DFT results

r²SCAN predicts that the (111) surface of Cu2BeSnS4 (space group I-42m) (remark: may be polar) has a surface energy of 0.54 J/m^2.

r²SCAN gives Sn₉TiO₂₀ (space group No. 65) a formation energy per atom of -2.00 eV/atom.

r2SCAN+rVV10 gives the (111) surface of Sn₃CuBa₂ (space group No. 69) a work function φ of 3.16 eV.

r2SCAN+rVV10 predicts that NbKO₃ (space group No. 38) has a formation energy per atom of -2.84 eV/atom. Experiment gives it a formation enthalpy of -1336 kJ/mol (orthorhombic perovskite, powder, 298 K, oxide melt solution calorimetry with thermochemical cycle).

r²SCAN predicts that NaLaC₂O₆ (space group No. 26) has a phonon thermal conductivity κ_ph in the direction where it is highest, from the Boltzmann equation with r2SCAN at 300 K of 1.92 W/(m·K).

r2SCAN+rVV10 predicts that HfTa2Te6 (space group C2/m) has a current spin polarization P (majority minus minority) of 0.00 %, a √⟨v_F²⟩ of 3.39 10⁵ m/s, a minimum directional plasma frequency of 0.78 eV, a ρλ of 45.4 10⁻¹⁶ Ω m², a best-axis resistivity scaling figure of merit ρ_0 × λ of 24.5 10⁻¹⁶ Ω m² and a resistivity × electron MFP, worst axis of 204.4 10⁻¹⁶ Ω m².

r2SCAN, from the optical spectrum predicts that WErC₂ (space group No. 62) has a Drude plasma frequency of 3.34 eV.

r²SCAN predicts that 2H-AlAuO₂ (space group No. 194) has a G-modulus of 78 GPa and a Young's modulus of elasticity of 205 GPa.

r2SCAN+rVV10, for the best-conducting or the mean polarisation gives Nb₂SrRbO₆ (space group No. 123) a first plasmon energy E_p (best-conducting or mean polarisation) of 1.79 eV.

strained cells' stresses (r2SCAN) predicts that MgZnSi2Sb4 (space group I-4) has a longitudinal modulus used as AMSET input of 89 GPa.

HSE gives SnDySbO₆ (space group No. 149) a formation energy per atom of -2.19 eV/atom.

r²SCAN predicts that Ti₂Sc₃N₄ (space group No. 12) has a r2SCAN square-wire resistivity ρ (w = 8 nm, T = 300 K, any SOC correction included) of 52.8 micro-ohm cm, an electron transport relaxation time τ_tr at 300 K (Drude model, r2SCAN, incl. any SOC correction) of 15.6 fs, a phonon-limited resistivity at 77 K from the Ziman formula (r2SCAN, including any spin-orbit correction) of 1.85 micro-ohm cm, an ω_p (r2SCAN + SOC correction, if any) of 2.73 eV, a phonon-limited TCR at 300 K (r2SCAN, including any SOC correction) of 0.481 % per K and a ratio of worst-direction to best-direction resistivity in r2SCAN, after any SOC correction of 1.64.

r2SCAN, from the optical spectrum predicts that Au₃CsTe₃ (space group No. 223) has a Drude plasma frequency of 2.70 eV.

r²SCAN predicts that SrScSi4N7 (space group P63mc) has a magnetic moment of 0.00 Bohr magnetons per atom.

r2SCAN+rVV10 predicts that the (10-11) surface of Al₃HoCl₁₂ (space group No. 151) has a surface energy of 0.16 J/m^2.

GGA-PBEsol predicts that sudburyite (PdSb) (space group P63/mmc) (wavelength: 633, thickness: 10) has a plasma energy (minimum over polarisation directions) of 6.62 eV, a middle principal plasma frequency normalised by the highest of 1, a reflectivity R(λ = 633 nm) of 72 %, a −ε_1/ε_2 at 633 nm of 1.00, a perceptual lightness L* of 86 and an a* of -2.

DD-r2SCANH with spin-orbit coupling gives MgBe2Te3 (space group Imm2) a computed energy band gap of 2.88 eV.

r2SCAN with independent particles and HSE06's gap, where absorption reaches 1 per μm predicts that chalcopyrite GaLiTe₂ (gap: HSE06, wavelength: 589, thickness: 500) (remark: by direct transitions alone, 0.15 eV above the indirect gap) has an E(α = 1 μm⁻¹) of 2.68 eV.

AMSET without the carriers' screening of phonons (r2SCAN's bands fitted to HSE06's, with spin-orbit coupling) gives Cu2BeGeS4 (space group I-42m) a relative contribution of polar optical phonons to hole scattering in the pure crystal at 600 K of 97 %, a p-type power factor anisotropy at 600 K (AMSET, best-axis peak over worst-axis value at the same doping) of 1.2, a doping-optimised p-type AMSET power factor along the most favourable axis at 600 K of 18.6 μW/(cm K²), an AMSET-predicted p-type electrical conductivity at a carrier density of 10¹⁹ cm⁻³ and T = 600 K of 34 S/cm and a μ_h (p = 10¹⁹ cm⁻³, 600 K, AMSET) of 21 cm² V⁻¹ s⁻¹.

r2SCAN+rVV10 gives the (02-21) surface of Tl3AsS3 (space group R3m) a surface energy of 0.35 J/m^2.

strained cells' levels (r2SCAN, without spin-orbit coupling) predicts that ordered Mg₀.₅Zn₀.₅S (space group No. 33) (temperature: 900, bands: hse06, carriers: electrons, doping: 19) has a deformation potential constant E_1 for electrons of 5.0 eV.

r²SCAN predicts that TiCrLaCaO₆ (space group No. 7) has a maximum on-site magnetic moment of 2.33 μB, a volume magnetization μ_0M of 0.00 T and a ferromagnetic stabilization energy relative to the lowest competing magnetic order of -18 meV per magnetic atom.

r2SCANh gives Ga₂BaO₄ (space group No. 173) a magnetic moment of 0.00 Bohr magnetons per atom.

r2SCAN+rVV10 predicts that Th₃RhTe₂ (space group No. 123) has a formation energy per atom of -0.95 eV/atom.

TASK predicts that ordered Mg₀.₂Zn₀.₈Se (space group No. 36) has a computed E_g^dir − E_g (TASK) of 0.00 eV.

r²SCAN predicts that Rh₆Ba₅O₁₈ (space group No. 204) has a density of 6.37 g cm⁻³, an energy relative to the most stable decomposition products of 156 meV/atom, an energy of cohesion of 4.79 eV/atom and a DOS(E_F) of 0.14 per eV per atom.

the bands' velocities (r2SCAN, with PBEsol's spin-orbit correction) gives V₃Ta₂Si (space group No. 194) a Drude plasma frequency calculated with r2SCAN of 3.23 eV.

r²SCAN gives La2Mn2Co15 (space group R-3m) a magnetic moment of 1.66 Bohr magnetons per atom.

the bands' velocities (r2SCAN, with PBEsol's spin-orbit correction) gives La₄GeTe₃ (space group No. 65) an ω_p (r2SCAN + SOC correction, if any) of 3.07 eV.

r²SCAN predicts that the (101) surface of PtPb₂O₆ (space group No. 58) has a surface energy of 1.16 J/m^2.

r²SCAN gives AuThSi (space group No. 187) a B_0 of 129 GPa.

r²SCAN gives AlScMgO₄ (space group No. 160) a κ_L along a at 300 K (BTE, r2SCAN) of 25.94 W/(m·K), a b-axis κ_l at T = 300 K obtained by solving the BTE with the r²SCAN functional of 25.94 W/(m·K), a lattice thermal conductivity κ_L in the c direction at 300 K from the phonon BTE with the r2SCAN functional of 18.04 W/(m·K), a Λ at κ_cum/κ_L = 0.5 (r2SCAN phonon BTE, 300 K) of 79.8 nm, a lattice contribution to the thermal conductivity at 300 K (directional average, single isotope per element, r2SCAN + BTE) of 23.45 W/(m·K) and a r2SCAN BTE 4ph share of heat-carrying phonon scattering at T = 300 K of 5.8 %. In the lab, AlScMgO4 (R-3m) shows a thermal conductivity of 4.2 W/(m K) (295 K, laser flash).